Simulation summary

We ran GGA-PBEsol on indium nitride (InN) [P4₂/mnm] and found that its volume is 16.2 Å³ per atom. Measurements on InN (P63mc) find a volume of 15.39 Å³/atom (diffraction).

When Pd6In3Sn5 [Cm] is calculated with PET-OMAD-S (machine-learned potential), the G_VRH is 23.58 GPa, the Young's modulus E in the Hill approximation is 65.47 GPa, the frequency of the highest optical mode at Γ in the computed cell is 206.9 cm-1, the Pd₃In₄–Pd₃Sn₄ mixing energy (C2/m endmembers as reference) is -14.71 meV/atom, the Poisson's ratio (Voigt–Reuss–Hill average) is 0.389 and the longitudinal wave speed cL in a polycrystal is 3.773 km/s.